First-principles data

With the Hubbard-I limit (on PBEsol, with multiplets scaled to measurement), we obtain for Ruddlesden–Popper Nd₂Ti₂O₅S₂ a f ion's valence in the Hubbard-I limit of 3 and an energy to bring an electron from the filled bands into the f shell, in the Hubbard-I limit of 4.4 eV.